Simulation summary

With MS2, we obtain for VAlO$_{4}$ (I4$_{1}$/amd, #141) a formation energy per atom of -2.58 eV per atom.

Calculations on HfNbTi$_{2}$Si$_{4}$ (Pmmm, #47) with vdW-DF2 yield an atomic volume of 16.9 Å^3/atom.

Calculations on L12 Sn$_{3}$La (Pm$\bar{3}$m, #221) with r²SCAN yield a bulk modulus of 60 GPa. Measurements on it find a bulk modulus of 51.5 GPa (295 K, from elastic constants of the neutron phonon dispersion).

Calculations on GaPdRhMn (F$\bar{4}$3m, #216) with GGA-PBEsol yield a formation energy per atom of -0.45 eV per atom.

Calculations on open-framework Si (Si24) (Cmcm) (+1.12% shear strain between [010] and [100]) with N12 yield a ΔE vs. the undeformed cell of 0.403 meV per atom and a tangential stress of 0.559 GPa.

Calculations on SnCdPb$_{2}$S$_{4}$ (Cmmm, #65) with r²SCAN yield a density of 6.509 g cm⁻³, a nearest-neighbor distance averaged over all atoms of 2.872 Å, a cell length a of 8.228 Å, a unit-cell parameter b of 11.63 Å, a lattice parameter c of 4.125 Å and an average nearest-neighbor distance at the 6-coordinate S site of 2.912 Å.

With DFT-LDA, we obtain for TaSe$_{2}$ (R$\bar{3}$m, #166) (remark: doubtful: it includes the strain energy of another functional's geometry) a formation energy per atom of -0.76 eV per atom.

Calculations on Pb$_{3}$In$_{2}$Mg$_{3}$ (Immm, #71) with PET-OMAD-S (machine-learned potential) (remark: without LO-TO splitting) yield an ω$_{max}$(Γ) of 169 cm^-1.

Calculations on SrScS2 (Imma) (C2/m order) with HSE (remark: doubtful: it includes the strain energy of another functional's geometry) yield a formation energy per atom of -2.02 eV per atom.

Calculations on C$_{3}$H$_{6}$N$_{8}$ (P$\bar{1}$, #2) (at a pressure of 4 GPa) with HSE06+D3(BJ) yield a calculated E$_{g}$ (direct) of 5.224 eV.

With r²SCAN, we obtain for Ru$_{5}$Rh$_{3}$ (I$\bar{4}$m2, #119) a near-Fermi-level density of states (DOS, window half-width ≈ 0.2 eV) of 0.995 states/eV per atom.

With r2SCAN+D3(BJ), we obtain for C3H20N4S10 (Fmm2) (remark: doubtful) a directional harmonic mean hole mass ⟨1/m$_{h}$*⟩⁻¹ of 4.371 mₑ.

With PBEsol+DMFT, we obtain for LaMnIn5 (P4/mmm) a largest paramagnetic-state d-shell local moment at long times of 2.911 μ_B and a highest instantaneous on-site magnetic moment of the d electrons of 3.194 μ_B.

Calculations on Cu$_{2}$Pt$_{3}$Mo (P4/mmm, #123) (+1% biaxial strain parallel to (001)) with vdW-DF-C09 yield a near-Fermi-level density of states (DOS, window half-width ≈ 0.2 eV) of 0.622 states/eV per atom.

Calculations on Sn$_{3}$MgC$_{4}$N$_{8}$ (R$\bar{3}$m, #166) with PET-MAD-S 1.6 (machine-learned potential) yield an elastic stiffness coefficient c$_{44}$ of 16.84 GPa, a ν$_{VRH}$ of 0.340, a longitudinal acoustic velocity (polycrystalline average) of 5.034 km/s, a speed of sound (shear waves, polycrystal) of 2.479 km/s and an elastic Debye temperature θ$_{D}$ of 337.3 K.

Calculations on Co3CuNi4 (Cm) with GGA-PBEsol yield an average nearest-neighbor distance at the 12-coordinate Cu site of 2.468 Å.

With r2SCAN+rVV10, we obtain for Hf4ZrSe5Te5 (P3m1) a near-Fermi-level density of states (DOS, window half-width ≈ 0.4 eV) of 0.198 states/eV per atom.

Calculations on GaLi$_{2}$Ba (R$\bar{3}$m, #166) (lattice fixed to that of BaCu$_{2}$Ga) with vdW-DF-C09 yield a near-Fermi-level density of states (DOS, window half-width ≈ 0.2 eV) of 0.623 states/eV per atom and an avg. Fermi velocity v$_{F}$ of 4.297 10⁵ m/s.

With rMGGAC, we obtain for VKS$_{2}$O$_{8}$ (C2/m, #12) a maximum spin magnetic moment on a single atom of 1.874 μ_B.

With r²SCAN, we obtain for Ni$_{5}$PdFe$_{3}$Mn (Pmm2, #25) (remark: doubtful: it relaxed to a cell whose proportions differ from the given one's by over 8%) a bulk modulus of 176 GPa.

Calculations on Ta$_{2}$MgBa$_{3}$S$_{9}$ (P$\bar{3}$m1, #164) with DFT-LDA (remark: doubtful: the gap is so narrow that the bands may be inverted) yield a directional harmonic mean hole mass ⟨1/m$_{h}$*⟩⁻¹ of 0.556 mₑ.

With GGA-PBEsol, we obtain for MgCr2Pd9 (I4/mmm) (remark: not the ground state) a formation energy per atom of -0.19 eV per atom.

Calculations on PtCo$_{3}$Fe$_{4}$ (I4/mmm, #139) with r²SCAN yield a magnetization M of 2.19 μ_B/atom.

With HSE, we obtain for SnCo$_{2}$Sc (P4/mmm, #123) (P4/mmm atomic arrangement with 33% mixed pairs) a calculated electronic band gap of 0.00 eV.